First-principles data

Compound, Symmetry, Case, Functional, Average volume per atom [Å3/atom], experimental value
PtNiCuRu, "Pmmm, no. 47", -, HSE06, 12.7, -
NaICl6, "R-3, no. 148", -, PBEsol, 27.5, -
Y6SbO12, "R-3, no. 148", -, SG4, 13.4, -
ZnHfN2, "I-42d, no. 122", -, AM05, 13.3, -
MoSi, P4/nmm, -, HSE06, 13.8, -
Mg2CdZnS4, "R3m, no. 160", -, r2SCAN, 17.9, -
NaMg2AlS4, "I-42m, no. 121", ε_biax = +1.2% in the (100) plane, r2SCAN, 22.9, -
CaYCuGa, "F-43m, no. 216", -, PBEsol, 21.6, -
InAl2P2Sb, "Cm, no. 8", -, HSE06, 24.8, -
Sr4BiTeSBr, "I-4m2, no. 119", -, rev-vdW-DF2, 34.9, -
Mg6TiO8, "Fm-3m, no. 225", +1.5% strain applied along the [001] axis, MS1, 10.1, -
NbAl7, "Fm-3m, no. 225", -, vdW-DF-C09, 16.3, -
Ga2AlNP2, I-4m2, -3% uniaxial strain along [001], PET-OMAD-S+D3(BJ) (machine-learned potential), 16.4, -
Hf2GeN, "P63/mmc, no. 194", -, SevenNet-l3i5 (machine-learned potential), 15.2, -
Bi2OSe2, "C2/m, no. 12", -, rVV10, 26.2, -
YNiIn, "P-62m, no. 189", -, PBEsol, 19.4, -
WSSe, R3m, +1.5% biaxial strain in the (0001) plane, r²SCAN+D3(BJ), 19.6, -
Zr4CoNi, "I422, no. 97", -, EAM (force field), 18.0, -
LaPtAs, "I41md, no. 109", -, SevenNet-0 (machine-learned potential), 23.0, -
triiodoborane, "P63/m, no. 176", pressurized to 2 GPa, vdW-DF-C09, 31.8, BI3 (P63/m) at ambient pressure: volume = 38.96 Å³/atom (diffraction)
MgSnSe2, "R-3m, no. 166", -, PBEsol, 23.6, -
Mo6B2Ge, "P312, no. 149", -, r2SCAN, 15.0, -
MgZnS2, "P-4m2, no. 115", ε_biax = +1% in the (001) plane, OFR2, 20.9, -
Hg4SSe3, Cm, -, PBEsol, 28.0, -